DFT results

When ordered Hf0.25Zr0.25Ti0.5O2 in P-4m2, no. 115 is calculated with PBEsol, the frequency of the lowest Γ-point optical mode (negative values denote imaginary frequencies) is -128.8 1/cm, the mean clamped-ion dielectric constant is 5.508, the directionally averaged long-wavelength refractive index is 2.347 and the refractive index difference n_e − n_o is -0.149.

When Ta6ZrC7 in Immm, no. 71 is calculated with PET-OMAD-S (machine-learned potential), the frequency of the lowest Γ-point optical mode (negative values denote imaginary frequencies) is 78.77 1/cm.

We ran PET-OMat-S (machine-learned potential) on an ultrathin sheet of MoSSe (ε_biax = +1% in plane) and found that its frequency of the lowest Γ-point optical mode (negative values denote imaginary frequencies) is 199.0 1/cm.

Measurements on GaN (P63mc) find an electronic permittivity of 5.35 and a refractive index of 2.35 (wurtzite, at 1000 nm). When wurtzite GaN in P63mc is calculated with PBEsol, the frequency of the lowest Γ-point optical mode (negative values denote imaginary frequencies) is 137.9 1/cm, the mean clamped-ion dielectric constant is 5.846 and the directionally averaged long-wavelength refractive index is 2.418.

When an ultrathin sheet of molybdenum(IV) sulfide (MoS2) (uniaxial strain ε_yy = +0.8%, y in-plane and ⊥ shortest lattice vector) is calculated with REBO (force field), the frequency of the lowest Γ-point optical mode (negative values denote imaginary frequencies) is 282.2 1/cm.

We ran MACE-MPA-0 (machine-learned potential) on Li7Mn4RhO12 in C2, no. 5 and found that its frequency of the lowest Γ-point optical mode (negative values denote imaginary frequencies) is 72.77 1/cm.

When MgPbSSe in R3m, no. 160 is calculated with PBEsol, the frequency of the lowest Γ-point optical mode (negative values denote imaginary frequencies) is 78.91 1/cm.

When ordered NaBr0.75Cl0.25 in Pm-3m, no. 221 (same cell size and shape as Ag4Br3Cl) is calculated with PET-MAD-S 1.6 (machine-learned potential), the frequency of the lowest Γ-point optical mode (negative values denote imaginary frequencies) is 58.19 1/cm.

When titanium(IV) carbide (TiC) in P6_3/mmc, no. 194 is calculated with MACE-MPA-0 (machine-learned potential), the frequency of the lowest Γ-point optical mode (negative values denote imaginary frequencies) is 270.2 1/cm.

Experiment gives NaI (Fm-3m) a refractive index of 1.775 (undoped). Experiment gives unstrained NaI (rock-salt, Fm-3m) an electronic permittivity of 3. When B1 sodium iodide ((110) plane strained biaxially by +1.6%) is calculated with PBEsol, the frequency of the lowest Γ-point optical mode (negative values denote imaginary frequencies) is 102.5 1/cm, the mean clamped-ion dielectric constant is 3.450 and the directionally averaged long-wavelength refractive index is 1.857.

We ran PBEsol on hafnium germanate (HfGeO4) in P-42_1m, no. 113 and found that its frequency of the lowest Γ-point optical mode (negative values denote imaginary frequencies) is 91.22 1/cm, its mean clamped-ion dielectric constant is 4.714, its directionally averaged long-wavelength refractive index is 2.171 and its refractive index difference n_e − n_o is 0.117.

In experiments on unstrained NaMgF3 (Pnma), the refractive index is 1.364 (at 589 nm, 298 K, mean refractive index in sodium light). When orthorhombic perovskite sodium magnesium trifluoride (under biaxial strain of +2.25% in the (001) plane, other dimensions fixed) is calculated with r²SCAN, the frequency of the lowest Γ-point optical mode (negative values denote imaginary frequencies) is 89.85 1/cm, the mean clamped-ion dielectric constant is 1.890 and the directionally averaged long-wavelength refractive index is 1.375.

We ran GFN1-xTB (tight binding) on Ge3Si in R3m (+1.2% shear strain between [0001] and [11-20]) and found that its frequency of the lowest Γ-point optical mode (negative values denote imaginary frequencies) is 57.00 1/cm.

When ordered Si0.5Ge0.5 in P6_3/mmc, no. 194 (-2.4% strain applied along the [11-20] axis) is calculated with GFN1-xTB (tight binding), the frequency of the lowest Γ-point optical mode (negative values denote imaginary frequencies) is 49.35 1/cm.

When D019 Mg0.25Cd0.75 is calculated with PET-OMat-S (machine-learned potential), the frequency of the lowest Γ-point optical mode (negative values denote imaginary frequencies) is 52.97 1/cm.

We ran Stillinger-Weber (force field) on ordered ZnS0.2Se0.4Te0.4 in R3m, no. 160 and found that its frequency of the lowest Γ-point optical mode (negative values denote imaginary frequencies) is 42.47 1/cm.

We ran MACE-MPA-0 (machine-learned potential) on ordered CuGa0.5Al0.5O2 in P-3m1, no. 164 and found that its frequency of the lowest Γ-point optical mode (negative values denote imaginary frequencies) is 62.43 1/cm.

When ordered Hg0.5Zn0.5Te in R3m, no. 160 ((0001) plane strained biaxially by -1.2%) is calculated with PBEsol, the frequency of the lowest Γ-point optical mode (negative values denote imaginary frequencies) is 27.93 1/cm.

When ordered ScGa0.5Al0.5Se3 in R3, no. 146 is calculated with PBEsol, the frequency of the lowest Γ-point optical mode (negative values denote imaginary frequencies) is 76.01 1/cm.

When B11 ZrAg is calculated with PBE, the frequency of the lowest Γ-point optical mode (negative values denote imaginary frequencies) is 120.7 1/cm.

When PtAg2NiSi4 in Pm is calculated with MACE-MPA-0 (machine-learned potential), the frequency of the lowest Γ-point optical mode (negative values denote imaginary frequencies) is 28.40 1/cm.

When Sc2PI3 in P4/mmm, no. 123 is calculated with BLYP, the frequency of the lowest Γ-point optical mode (negative values denote imaginary frequencies) is -135.1 1/cm.

When rutile manganous fluoride in P4_2/mnm, no. 136 is calculated with MACE-MPA-0 (machine-learned potential) (remark: not the ground state), the frequency of the lowest Γ-point optical mode (negative values denote imaginary frequencies) is 65.86 1/cm.

We ran PET-OMat-S (machine-learned potential) on zinc-blende ZnS in F-43m, no. 216 ((001) plane strained biaxially by -2.4%) and found that its frequency of the lowest Γ-point optical mode (negative values denote imaginary frequencies) is 269.4 1/cm.

When NbCoPb in F-43m, no. 216 is calculated with PBEsol, the frequency of the lowest Γ-point optical mode (negative values denote imaginary frequencies) is 182.2 1/cm.

When a sheet of Ga2TeSe (+2% uniaxial strain in its plane, at right angles to a shortest lattice vector) is calculated with PBEsol, the frequency of the lowest Γ-point optical mode (negative values denote imaginary frequencies) is 47.41 1/cm.

When a sheet of PtS2 is calculated with PW91, the frequency of the lowest Γ-point optical mode (negative values denote imaginary frequencies) is 284.2 1/cm.

We ran PBEsol on Sc3NbN4 in Pm-3m, no. 221 (same cell size and shape as HfSc3N4) and found that its frequency of the lowest Γ-point optical mode (negative values denote imaginary frequencies) is 214.2 1/cm.

We ran MACE-MPA-0 (machine-learned potential) on FeCoNiPt in P4/mmm and found that its frequency of the lowest Γ-point optical mode (negative values denote imaginary frequencies) is 95.71 1/cm.

We ran PET-OMAD-S (machine-learned potential) on HfNbB2 in Pmn2_1, no. 31 and found that its frequency of the lowest Γ-point optical mode (negative values denote imaginary frequencies) is 145.9 1/cm.

When Ga6N5P in P-6m2, no. 187 is calculated with PET-OMat-S+D3(BJ) (machine-learned potential), the frequency of the lowest Γ-point optical mode (negative values denote imaginary frequencies) is -325.4 1/cm.

We ran MACE-MPA-0 (machine-learned potential) on a sheet of NbSSe (on the lattice of MoSSe) and found that its frequency of the lowest Γ-point optical mode (negative values denote imaginary frequencies) is 157.3 1/cm.